Calculated properties

Pb₂HgTe₃ (space group P-3m1, trigonal)
functional: r²SCAN
mass density: 8.448 g/cc
nearest-neighbor distance averaged over all atoms: 3.176 angstrom
unit-cell edge length a: 4.541 angstrom
lattice parameter c: 10.98 angstrom
average Hg-site bond length (6 nearest neighbors): 3.107 angstrom

L12 PtCu₃, uniaxial [001] strain of +1.2%
functional: GGA-PBEsol
mass density: 12.95 g/cc
nearest-neighbor distance averaged over all atoms: 2.581 angstrom
shortest Pt–neighbor distance in the first coordination shell: 2.581 angstrom
distance from platinum to the furthest atom in its first coordination sphere: 2.603 angstrom
mean strain normal to the load axis: -0.487 %

moissanite-6H (carborundum), starting from P63mc structure 2
functional: GGA-PBEsol
mass density: 3.223 g/cc
nearest-neighbor distance averaged over all atoms: 1.885 angstrom
unit-cell edge length a: 3.078 angstrom
lattice parameter c: 15.10 angstrom
shortest Si nearest-neighbor distance: 1.884 angstrom
experiment: density 3.21 g/cm³ (6H), a = 3.08, c = 15.1 Å (6H, 300 K)

zinc-blende ZnSe, +1% (001) biaxial strain
functional: GGA-PBEsol
mass density: 5.330 g/cc
nearest-neighbor distance averaged over all atoms: 2.445 angstrom
shortest Zn–neighbor distance in the first coordination shell: 2.445 angstrom
distance from zinc to the furthest atom in its first coordination sphere: 2.445 angstrom
(001) out-of-plane strain: -1.187 %
experiment: unstrained ZnSe (F-43m): density 5.27 g/cm³ (Irtran 4)

WTi₃ (space group P4/mmm, tetragonal)
functional: GGA-PBEsol
mass density: 8.396 g/cc
nearest-neighbor distance averaged over all atoms: 2.724 angstrom
unit-cell edge length a: 3.162 angstrom
lattice parameter c: 6.479 angstrom
average Ti-site bond length (8 nearest neighbors): 2.789 angstrom

Ga₂AlP₃ (space group I-4m2, tetragonal)
functional: GGA-PBEsol
mass density: 3.550 g/cc
nearest-neighbor distance averaged over all atoms: 2.358 angstrom
unit-cell edge length a: 3.856 angstrom
lattice parameter c: 16.32 angstrom
average P-site bond length (4 nearest neighbors): 2.359 angstrom

TiAu₂In (space group Fm-3m, cubic)
functional: GGA-PBEsol
mass density: 13.10 g/cc
nearest-neighbor distance averaged over all atoms: 2.841 angstrom
unit-cell edge length a: 6.560 angstrom
average Au-site bond length (8 nearest neighbors): 2.841 angstrom
experiment: a = 6.527 Å (diffraction)

Li2CAs2 (space group I4/mmm)
functional: GGA-PBEsol
mass density: 2.224 g/cc
nearest-neighbor distance averaged over all atoms: 2.122 angstrom
unit-cell edge length a: 5.103 angstrom
lattice parameter c: 10.08 angstrom
average As-site bond length (first coordination sphere): 1.763 angstrom